crystal & space group & theory & result \\
\hline
Mg2Ga2Se2S3 & P-3m1 & a hybrid's calculation of manganese's light (HSE06 ΔSCF on r2SCAN+U's structure, scaled to measurement) & energy of Mn²⁺'s emission 1.671 eV \\
Lu$_{3}$ScS$_{6}$ & R3 & HSE06 & computed least direct gap 3.44 eV; computed band gap with spin-orbit coupling 3.15 eV \\